Simulation summary

HSE06 hybrid DFT gives ScZrRuRh (F-43m) a cell volume per atom of 16.8 A^3/atom.

DFT (PBEsol) predicts that FeCu4S4 (I-42m) has a cell volume per atom of 16.0 A^3/atom.

MACE-MPA-0 (machine-learned potential) predicts that 2H-copper aluminum dioxide (P6_3/mmc) has a cell volume per atom of 10.3 A^3/atom. Experiment gives it a volume of 9.99 Å³/atom (diffraction).

DFT (PBEsol) predicts that PdCo3GeSi3 (R3) has a cell volume per atom of 11.7 A^3/atom.

HSE06 hybrid DFT predicts that L12 AlPt3 (-0.8% equibiaxial strain in (110)) has a cell volume per atom of 14.5 A^3/atom.

rev-vdW-DF2 predicts that InCl (Cmcm) has a cell volume per atom of 29.2 A^3/atom. Measurements on InCl (P213) find a volume of 29.56 Å³/atom (diffraction).

DFT (PBEsol) gives orthorhombic Mn2YSi2 (Fmmm) a cell volume per atom of 15.1 A^3/atom.

DFT-LDA gives 1T-platinum(IV) selenide (P-3m1) (+1.5% strain applied along the [11-20] axis) (remark: doubtful: it relaxed to a cell whose proportions differ from the given one's by over 8%) a cell volume per atom of 19.4 A^3/atom. Measurements on unstrained PtSe2 (P-3m1) find a volume of 20.18 Å³/atom (diffraction).

PET-MAD-S 1.6+D3(BJ) (machine-learned potential) predicts that monoclinic SbSeCl (C2/m) (+1% equibiaxial strain in (100)) has a cell volume per atom of 27.6 A^3/atom.

HSE06+D3 gives γ′-gallium monoselenide a cell volume per atom of 25.1 A^3/atom. As measured, GaSe (P63/mmc) has a volume of 24.13 Å³/atom (diffraction).

r2SCAN meta-GGA gives orthorhombic CdCu2GeS2Te2 (Fmm2) a cell volume per atom of 24.0 A^3/atom.

MACE-MPA-0 (machine-learned potential) predicts that NaGaPbO4 (I-4) has a cell volume per atom of 17.6 A^3/atom.

HSE06 hybrid DFT gives orthorhombic Pt3Mo (Pmmm) a cell volume per atom of 15.0 A^3/atom.

MACE-MPA-0 (machine-learned potential) gives A15 AlV3 (+0.75% strain applied along the [110] axis) a cell volume per atom of 13.9 A^3/atom.

r2SCAN meta-GGA gives α-Ti (P63/mmc) (+2.4% biaxial strain in the (10-10) plane) a cell volume per atom of 17.8 A^3/atom. In the lab, unstrained Ti (P63/mmc) shows a volume of 17.66 Å³/atom (diffraction).

HSEsol predicts that tetragonal PdNiPt8 (P4/m) (+1.6% equibiaxial strain in (001)) (remark: doubtful) has a cell volume per atom of 14.7 A^3/atom.